HfPtS4 [P2/m, no. 10], atomically thin sheet, 1 layer | LDA (remark: doubtful: the cell's symmetry or starting geometry may have kept it from a lower structure) | theoretical min. direct gap: 0.982 eV
AlBN2(11-20) [P3m1, no. 156], 7.2 Å film | PBE0@PBE | theoretical min. direct gap: 4.394 eV
hexagonal zinc(II) selenide | HSE06@PBE | theoretical min. direct gap: 2.153 eV; vs measured: band gap 2.8 eV (wurtzite, 0 K, direct)
alpha-calcium hydride(010), 7.1 Å film | HSE06@PBE | theoretical min. direct gap: 4.323 eV
ZrTiO4 [Pmc21], (110) surface, 7.1 Å film | PBEsol | theoretical min. direct gap: 3.517 eV; vs measured: bulk ZrTiO4 (alloy, Pbcn): band gap 3.65 eV (diffuse reflectance at room temperature)
WMoSe4 [Pmma] | r2SCAN+rVV10 | theoretical min. direct gap: 1.191 eV; vs measured: WMoSe4 (alloy, P63/mmc): smallest direct gap 1.56 eV (optical absorption at room temperature)
c-boron phosphide(110), 11.3 Å film | r2SCAN+D4 | theoretical min. direct gap: 1.387 eV; vs measured: BP (F-43m): smallest direct gap 4.25 eV (film, photo- and electroreflectance)
SnGeSeTe [R3m], (11-20) surface, 6.3 Å film | HSE06 | theoretical min. direct gap: 1.322 eV
CdZnTe2 [R3m, no. 160] | HSE06@PBE | theoretical min. direct gap: 1.537 eV
gallium(III) arsenide (GaAs), (110) surface plane, 18.3 Å film | HSE06@PBE | theoretical min. direct gap: 1.237 eV; vs measured: bulk GaAs (cubic, F-43m): band gap 1.42 eV (direct)
cubic K2PtBr6 [Fm-3m] | HSE06@PBE | theoretical min. direct gap: 2.097 eV
Na4H3F(110) [P4/mmm, no. 123], 9.6 Å film | PBE | theoretical min. direct gap: 3.497 eV
β-germanium(IV) nitride(0001), 7.7 Å film | PW91 | theoretical min. direct gap: 0.854 eV
Rh2O3(II)-type aluminum oxide(010), 7.2 Å film | PBE+D3(BJ) | theoretical min. direct gap: 2.450 eV; vs measured: bulk Al2O3 (α (sapphire), R-3c): band gap 8.8 eV
HfSnO4(100) [Cmmm, no. 65], 13.4 Å film | HSE06@PBE | theoretical min. direct gap: 3.288 eV
chalcopyrite CuInSe2 [I-42d], (110) surface, 8.2 Å film | HSE06 | theoretical min. direct gap: 1.567 eV; vs measured: bulk CuInSe2 (chalcopyrite, I-42d): band gap 1.04 eV
Mg5Se2Te3 [C2/m], (100) surface, 18.3 Å film | PBE0@PBE | theoretical min. direct gap: 2.549 eV
rutile GeO2 [P42/mnm] | HSE06@PBE | theoretical min. direct gap: 3.431 eV; vs measured: band gap 4.68 eV (rutile, 10 K, optical absorption)
Sn2Ge2SeTe3 [Pm], sheet, 2 layers | HSE06@PBE (remark: doubtful: the step to a band edge, which was taken from another method's bands, may not hold here) | theoretical min. direct gap: 0.441 eV
GaAl2PAs2(11-20) [P3m1, no. 156], 7.9 Å film | HSE06@PBE | theoretical min. direct gap: 2.105 eV
Mo2S3Se [Cm, no. 8], atomically thin sheet, 4 layers | PBE+D3(BJ) | theoretical min. direct gap: 0.602 eV
anticotunnite sodium sulphide(010), 10.8 Å film | HSE06 | theoretical min. direct gap: 2.718 eV
Al5PAs3Sb [R3m, no. 160] | HSE06 | theoretical min. direct gap: 1.502 eV
thortveitite-type magnesium pyroarsenate(110), 15.5 Å film | PBE+D3 | theoretical min. direct gap: 3.159 eV